When unstrained La2O3 (hexagonal, P-3m1) is measured, a = 3.938, c = 6.136 Å and the density is 6.51 g/cm³ (X-ray). At the PBEsol level, hexagonal La2O3 in P-3m1 (under biaxial strain of +0.75% in the (10-10) plane) shows a cell parameter along the c axis of 6.081 angstrom, a ρ of 6.744 g/cm³, an average nearest-neighbour interatomic distance of 2.411 angstrom, a shortest La nearest-neighbour distance of 2.348 angstrom, a first-shell La bond distance (max.) of 2.724 angstrom and an εzz (z normal to the (10-10) plane) of -0.834 %.
At the SevenNet-0 (machine-learned potential) level, Ga2InN3 in Cm (under biaxial strain of -2% in the (100) plane) shows an E_strain of 8.666 meV atom⁻¹ and a mean biaxial stress (tension positive) of -5.376 GPa.
At the r2SCAN level, hexagonal Na3Sb in P63/mmc (at 1 GPa) shows a ΔV/V of -4.392 %.
At the rigid-ion Morse (force field) level, TiSiO4 in I-4 shows a mean atomic volume of 20.0 Å^3/atom.
At the PBEsol level, Nb2CSb MAX phase shows a formation energy from the elements of -0.50 eV atom⁻¹.
At the PBEsol level, GeWO5 in Amm2 shows a density of states within about 0.2 eV of the Fermi energy of 0.119 states/eV per atom.
At the PET-OMat-S (machine-learned potential) level, Ir3RuSi8 in Cmmm shows a formation energy from the elements of -0.46 eV atom⁻¹.
At the PBEsol level, YTlBr4 in Cmmm (+1.5% uniaxial strain along [001]) shows a theoretical minimum direct band gap of 2.818 eV.
According to GW (G₀W₀@LDA), KNbO3 in P4mm (-2.4% biaxial strain in the (001) plane) has a theoretical energy band gap of 3.30 eV.
At the PBEsol level, a sheet of RuNiF6 (remark: not the ground state) shows a net magnetic moment μ of 0.50 μB/atom.
At the r2SCAN level, Ni2SrAs2 in I4/mmm shows a density of states within about 0.2 eV of the Fermi energy of 0.512 states/eV per atom.
At the PBE+U level, VLiF4 in P21/c shows a maximum local spin moment of 1.910 Bohr magnetons.
At the r2SCAN level, TiZr5N6 in Pmmm (under biaxial strain of -2% in the (001) plane) shows a density of states within about 0.4 eV of the Fermi energy of 0.335 states/eV per atom, an E_strain of 16.44 meV atom⁻¹ and a mean biaxial stress (tension positive) of -11.58 GPa.
At the PBEsol level, AlIn4P5 in Cm (-2.25% [010] uniaxial strain, lateral dimensions fixed) shows a conduction-band effective mass of 0.09 mₑ.
At the WC level, cubic GeTiO3 shows a frequency of the lowest Γ-point optical mode (negative values denote imaginary frequencies) of -238.9 cm-1.
At the PBEsol level, LuH3O3 in P63 (under biaxial strain of -3% in the (11-20) plane) shows a mean atomic volume of 7.9 Å^3/atom.
According to PET-OMat-S (machine-learned potential), CoRh in P-6m2 (+3% (0001) biaxial strain, out-of-plane dimension fixed) has a frequency of the lowest Γ-point optical mode (negative values denote imaginary frequencies) of 156.1 cm-1.
At the PBE level, WTa7C6Si2 in Cm (-1.6% [001] uniaxial strain) shows a theoretical energy band gap of 0.00 eV.
At the PET-OMat-S (machine-learned potential) level, AlInAs2 in P3m1 shows a B0 of 55 GPa.
As measured, CeO2 (Fm-3m) has a band gap of 3.2 eV (fluorite, single crystal, UV-visible absorption). At the HSE06 level, ceria (CeO2) in Fm-3m shows a theoretical energy band gap of 3.53 eV.
At the r2SCANh level, O3-CoLiO2 (+1.5% [0001] uniaxial strain) shows a theoretical energy band gap of 3.22 eV.
At the HSE06@PBE level, a 2D form of NbOBrI shows a theoretical energy band gap of 1.80 eV.
At the PBEsol+U level, GaCu2ScO4 in P-3m1 (remark: doubtful) shows a hole effective mass (harmonic mean over directions) of 3.266 mₑ.
At the PBEsol level, Mo3WHf2N6 in P3m1 shows a mean atomic volume of 10.4 Å^3/atom.